DFT results

Q: What does HSE06+D3 give for CHP5O3 (Cc)?
A: The theoretical E_gap is 1.57 eV.

Task: estimate the HSE result for CdAl2O4 (#74) (on the lattice of CdFe2O4).
Answer: theoretical E_gap 3.23 eV

Q: What does TASK give for zincite (ZnO) (+2.25% shear strain between [11-20] and [1-100])?
A: The theoretical E_gap is 2.01 eV.
In experiments on unstrained ZnO (P63mc), the band gap is 3.44 eV (0 K).

Q: What does r²SCAN give for ZrPt5Co2 (I4/mmm) (spins alternating (100) planes)?
A: The theoretical E_gap is 0.00 eV.

Task: estimate the r²SCAN result for Ti2TaCu6 (#191) (at 6 GPa).
Answer: theoretical E_gap 0.00 eV

Q: What does HSE give for Mg2HfTiIr2Zn2 (#115)?
A: The theoretical E_gap is 0.00 eV.

Q: What does SCAN0 give for Li2SrAsP (#107)?
A: The theoretical E_gap is 1.32 eV.

Task: estimate the GGA-PBEsol result for Y2Ge3Si2 (#12).
Answer: theoretical E_gap 0.00 eV

Q: What does DFT-LDA give for Ag6BiAsO8 (#146)?
A: The theoretical E_gap is 0.00 eV.

Task: estimate the HSE result for AlB2-type HfB2 (+3% uniaxial strain along [1-100], other dimensions held).
Answer: theoretical E_gap 0.00 eV
In the lab, unstrained HfB2 (P6/mmm) shows a band gap of 0 eV (a metal, no gap).

Q: What does HSE give for ordered Mg0.2Hg0.8S (#156) (-2% uniaxial strain along [1-100])?
A: The theoretical E_gap is 0.70 eV.

Task: estimate the HSE result for beta-PbO.
Answer: theoretical E_gap 2.95 eV
Measurements on it find a band gap of 2.8 eV (massicot (β), approximate value).

Task: estimate the DFT-LDA result for Y2Hf2Rh3 (R-3m).
Answer: theoretical E_gap 0.00 eV

Task: estimate the PBEsol+DMFT result for Ca2FeO3Br (#129) (remark: not the ground state).
Answer: theoretical E_gap 2.50 eV

Q: What does r²SCAN0 give for UPtCu4 (F-43m) (remark: doubtful)?
A: The theoretical E_gap is 1.30 eV.

Task: estimate the HSE12s result for MnAu2Sn (#225).
Answer: theoretical E_gap 0.00 eV

Q: What does LDA+U give for URu2Si2 (I4/mmm) (remark: not the ground state)?
A: The theoretical E_gap is 0.00 eV.
In experiments on it, the band gap is 0 eV (a metal, no gap).

Task: estimate the BEEF-vdW result for Mg2Ga2S5 (#164) (+2% biaxial strain in the (0001) plane, other dimensions held).
Answer: theoretical E_gap 1.06 eV

Q: What does HSE give for MgLa2HfO6 (#148) (on the lattice of MgLa2GeO6)?
A: The theoretical E_gap is 6.53 eV.

Q: What does vdW-DF3-opt1 give for ordered Sn0.125Ge0.8125Si0.0625 (#156) (+5.4% shear strain between [0001] and [11-20])?
A: The theoretical E_gap is 0.00 eV.

Task: estimate the GGA-PBEsol result for TlCdCrI6 (#149).
Answer: theoretical E_gap 0.89 eV

Task: estimate the GAM result for Nb8Re (#139) (at 4 GPa).
Answer: theoretical E_gap 0.00 eV

Q: What does PBEsol+U give for CeGd2In3 (#123)?
A: The theoretical E_gap is 0.00 eV.

Q: What does r²SCAN give for Ag4CuNiSn2 (#6) (-0.5% uniaxial strain along [100])?
A: The theoretical E_gap is 0.00 eV.